compound  symmetry  case  method  remark  result  measured
low cristobalite (SiO₂)  -  uniaxial strain ε = +1% along [001]  non-SCC DFTB (tight binding)  -  V/N 13.7 Å³/atom  unstrained SiO2 (P41212): volume 14.27 Å³/atom (diffraction)
ordered Ta₀.₅Nb₀.₅O₂  P4̄2₁m, no. 113  -  PET-OMat-S (machine-learned potential)  -  lowest optical-branch frequency at the BZ center (negative for an imaginary mode) 107.9 cm⁻¹  -
ordered Cd₀.₅Zn₀.₅Te  Pmn2₁, no. 31  -1% isotropic strain within the (001) plane  bond-order (force field)  -  total energy per atom referenced to zero strain 1.540 meV/atom; average in-plane stress (σxx + σyy)/2 (tensile > 0) -0.831 GPa  -
PtCo₂Fe  Pmm2, no. 25  -  EAM (force field)  without LO-TO splitting  highest Γ-point phonon frequency 303 cm⁻¹  -